Within revPBE, rhombohedral BiFeO$_3$ (R3c) is found to have a largest local spin magnetic moment μ$_{spin}$ of 3.762 μB. In the lab, BiFeO3 (R3c) shows an ordered moment of 3.9 μB (for Fe, give or take 0.2, including the spin that spreads onto neighbouring oxygen, at 5 K, by inelastic neutron scattering, on a single crystal).